DFT results

B3LYP gives B2S3-I (remark: it relaxed far from the starting structure) a volume per atom of 48.5 Å^3/atom. Experimentally, it has a volume of 20.04 Å³/atom (diffraction).
revPBE gives V4KO10 (No. 63) (remark: it relaxed far from the starting structure) a volume per atom of 17.3 Å^3/atom. In the lab, V4KO10 (Cmcm) shows a volume of 13.26 Å³/atom (diffraction).
optB88-vdW predicts that C15 Co2Ta has a formation energy from the elements of -0.23 eV per atom.
BLYP predicts that CoBr2 (P-3m1) (remark: it relaxed far from the starting structure) has a total (electronic + ionic) dielectric constant of 5.8.